According to rSCAN, Ge9Si26P (R3m, No. 160) has a theoretical max. energy gap near E_F of 0.422 eV and a theoretical energy of the lowest unoccupied state relative to the highest occupied state of 0.000 eV. At the HSE06 level, Al2B12CN13 (P1) (middle pair) shows a theoretical max. energy gap near E_F of 3.711 eV and a theoretical energy of the lowest unoccupied state relative to the highest occupied state of 0.948 eV. Experimentally, undoped La2Ti2O7 (P21) has an optical gap of 4.0 eV. At the B3LYP level, neutral Li in an interstitial position in pyrochlore lanthanum dititanate (Fd-3m, No. 227) (calculated in a cell of 44 atoms) shows a theoretical max. energy gap near E_F of 3.645 eV, a theoretical energy of the lowest unoccupied state relative to the highest occupied state of 1.156 eV, a total spin moment m_s of the cell of 1 μ_B and a highest spin moment of any atom of 0.592 μ_B. At the PBE level, substitutional Sr on the Rb site in RbKCl2 (P4/mmm, No. 123) (Sr doping level: 25%) shows a theoretical max. energy gap near E_F of 3.147 eV and a theoretical energy of the lowest unoccupied state relative to the highest occupied state of 0.000 eV. At the HSE06@PBE level, a neutral Se vacancy (next to 1 Ge and 2 Sn) in SnGe3SSe3 (Pm) (32-atom cell) shows a theoretical max. energy gap near E_F of 1.041 eV and a theoretical energy of the lowest unoccupied state relative to the highest occupied state of 1.041 eV. At the HSE06@PBE level, a neutral Li-on-Na antisite defect (site 2 of 2) in Na2LiGaAs2 (Cmce, No. 64) (calculated in a cell of 24 atoms) shows a theoretical max. energy gap near E_F of 1.289 eV and a theoretical energy of the lowest unoccupied state relative to the highest occupied state of 1.289 eV. According to HSE06, Sb substituting for P (site 2 of 2) in In3P2As (P3m1) (1 in 8) has a theoretical max. energy gap near E_F of 0.874 eV and a theoretical energy of the lowest unoccupied state relative to the highest occupied state of 0.874 eV. According to PBE, a neutral O vacancy (5-fold site) in YAlO3 (Imma) (40-atom cell) has a theoretical max. energy gap near E_F of 2.574 eV and a theoretical energy of the lowest unoccupied state relative to the highest occupied state of 1.820 eV. In experiments on undoped CdGa2O4 (Fd-3m), the band gap is 3.5 eV (powder, diffuse reflectance). According to PW91, neutral H in an interstitial position in spinel cadmium gallate (Fd-3m, No. 227) (calculated in a cell of 28 atoms) has a theoretical max. energy gap near E_F of 1.464 eV and a theoretical energy of the lowest unoccupied state relative to the highest occupied state of 0.000 eV. Experiment gives GeO2 (rutile, P42/mnm) a band gap of 4.68 eV (10 K, optical absorption). According to rVV10, alpha-PbO2-type germanium dioxide (Pbcn, No. 60) has a theoretical max. energy gap near E_F of 1.984 eV and a theoretical energy of the lowest unoccupied state relative to the highest occupied state of 1.984 eV. According to HSE06, gamma-germanium nitride (Fd-3m, No. 227) has a theoretical max. energy gap near E_F of 3.196 eV and a theoretical energy of the lowest unoccupied state relative to the highest occupied state of 3.196 eV. In experiments on undoped HfO2 (P21/c), the band gap is 5.9 eV. At the optB88-vdW level, N substituting for O (4-fold site) in monoclinic HfO2 (P21/c) (12.5% N) shows a theoretical max. energy gap near E_F of 2.826 eV and a theoretical energy of the lowest unoccupied state relative to the highest occupied state of 0.197 eV. As measured, BiI (C2/m) has a band gap of 0.14 eV (ARPES on cleaved). At the r²SCAN+D3(BJ) level, S substituting for I (site 4 of 4) in BiI (P-1) (1 in 16) shows a theoretical max. energy gap near E_F of 0.812 eV and a theoretical energy of the lowest unoccupied state relative to the highest occupied state of 0.000 eV. According to HSE06@PBE, ilmenite-type lithium metaarsenate has a theoretical max. energy gap near E_F of 5.793 eV and a theoretical energy of the lowest unoccupied state relative to the highest occupied state of 5.793 eV. At the r²SCAN+D3(BJ)-ATM level, a neutral Hg vacancy defect in Cd3HgSTe2Se (Cm, No. 8) (calculated in a cell of 32 atoms) shows a theoretical max. energy gap near E_F of 0.759 eV and a theoretical energy of the lowest unoccupied state relative to the highest occupied state of 0.000 eV. Experimentally, undoped InGaO3 (β-Ga2O3 type, C2/m) has a band gap of 3.3 eV (approximate). At the rSCAN level, substitutional Hg on the Ga site (4-fold site) in InGaO3 (P1, No. 1) (substitution level 1/6) shows a theoretical max. energy gap near E_F of 1.091 eV and a theoretical energy of the lowest unoccupied state relative to the highest occupied state of 0.000 eV.